Simulation summary

Task: estimate the LDA result for monoclinic ordered Cs2Sb1.5As1.5 (space group Cm) (remark: doubtful: the gap is so narrow that the bands may be inverted).
Answer: orientationally averaged effective hole mass (harmonic average) 0.426 m_e

Q: What does LDA give for a neutral missing aluminum atom (site 1 of 3) in rhombohedral Al6 Zn1 (space group R-3m) (28-atom simulation cell)?
A: The N(E) within ~0.4 eV of E_F is 0.393 states/eV per atom.

Q: What does PBE give for tetragonal Fe1 Mn1(110) surface (space group P4/mmm) (5.1 Å thick film) (remark: doubtful: it includes the strain energy of another functional's geometry)?
A: The surface energy σ is 3.52 J/m².

Q: What does LDA give for the (111) surface of Fe3Ge (space group Pm-3m) (8.4 Å film)?
A: The workfunction is 4.55 eV.

Task: estimate the PBE result for a neutral Si-on-C antisite (site 2 of 2) in GeSiC2 (space group R3m) (28-atom cell).
Answer: calculated width of the largest electronic gap close to E_F 0.394 eV and calculated occupied-unoccupied gap 0.394 eV

Q: What does PBEsol give for Al2S3 (space group R-3c)?
A: The cell length a is 6.020 Å and the lattice parameter c is 16.30 Å.

Q: What does PW91 give for tetragonal ordered Pb2Si0.5Ge0.5(101) surface (space group P4/mmm) (4.1 Å thick film) (remark: doubtful: it includes the strain energy of another functional's geometry)?
A: The surface energy σ is 0.41 J/m².

Q: What does PBE0@PBE give for a freestanding sheet of alpha-GeSe (space group Pnma) (2L)?
A: The E_vac − E_CBM is 3.04 eV.
In the lab, GeSe (Pnma) shows an electron affinity of 4.27 eV (ionisation energy less the band gap).

Q: What does PBE give for orthorhombic Mo2 Nb1 W2(010) surface (space group Fmmm) (9.0 Å thick film)?
A: The total DOS at the Fermi energy is 0.777 states/eV per atom.

Task: estimate the rVV10 result for an aluminum-for-germanium substitution (site 1 of 2) in trigonal Au1 Ge2 Sb1 Te5 (space group P3m1) (site fraction 1/8).
Answer: cell length a 4.290 Å, lattice parameter c 16.49 Å, mean dopant-site bond length (CN = 6) 2.904 Å and change in average atomic volume 0.075 %

Q: What does revPBE give for orthorhombic Ir1 Nb1 Si1(001) surface (space group Pnma) (14.5 Å thick film)?
A: The workfunction is 3.96 eV.

Q: What does PBEsol give for Bi substituting for Ta in a sheet of TaS2 (1 in 12)?
A: The N(E) within ~0.4 eV of E_F is 0.417 states/eV per atom.

Task: estimate the PBEsol result for a sulfur-for-nitrogen substitution (site 1 of 2) in beta-Si3N4 (site fraction 1/24).
Answer: cell length a 7.694 Å, lattice parameter c 2.941 Å, mean dopant-site bond length (CN = 3) 2.151 Å and change in average atomic volume 2.881 %

Task: estimate the r2SCAN result for tetragonal ordered Hf0.5Ti0.5O2 (space group I4_1/a).
Answer: V/N 10.5 Å^3/atom

Q: What does PBE give for orthorhombic Mo1 W5(010) surface (space group Cmmm) (4.5 Å thick film)?
A: The surface energy σ is 3.04 J/m².

Task: estimate the SevenNet-0 (machine-learned potential) result for tetragonal Ag1 In4 Ni1(100) surface (space group I422) (10.2 Å thick film).
Answer: surface energy σ 0.40 J/m²

Task: estimate the MACE-MPA-0 (machine-learned potential) result for monoclinic Ge1 O6 Si1 Zr1 (space group P2).
Answer: ΔE_f -2.62 eV atom⁻¹

Task: estimate the PBE result for delta-TiH2(111) surface (12.8 Å thick film).
Answer: film thickness (nucleus to nucleus) 11.97 Å and shortest interatomic distance d_min 1.893 Å

Task: estimate the r2SCAN result for hexagonal VSi2(0001) surface (6.4 Å thick film) (remark: doubtful: it includes the strain energy of another functional's geometry).
Answer: surface energy σ 2.10 J/m²

Task: estimate the PBEsol result for monoclinic As2 Ba1 Ni2(001) surface (space group C2/m) (3.9 Å thick film).
Answer: N(E) within ~0.2 eV of E_F 0.554 states/eV per atom

Task: estimate the MACE-MPA-0 (machine-learned potential) result for monoclinic Ge4 Pb1 Si4 Sn3 (space group Cm).
Answer: transverse elastic wave velocity in the polycrystal 2.137 km s⁻¹ and Debye characteristic temperature from elastic data 239.8 K

Task: estimate the LDA result for y-Y2Si2O7.
Answer: calculated width of the largest electronic gap close to E_F 5.263 eV and calculated occupied-unoccupied gap 5.263 eV

Q: What does PBE+D3(BJ) give for a freestanding sheet of rhombohedral Cd1 Pb1 Te2 (space group R3m) (3L)?
A: The average nearest-neighbour interatomic distance is 2.887 Å, the distance between the outermost atomic planes is 22.10 Å and the mean spacing of neighbouring layers is 8.365 Å.

Task: estimate the PBE+D3(BJ) result for a freestanding sheet of rhombohedral Ga1 Te1 (space group R3m) (2L) (remark: doubtful).
Answer: ionization potential 4.88 eV
Experimentally, Ga1 Te1 (C2/m) has an ionisation energy of 4.95 eV.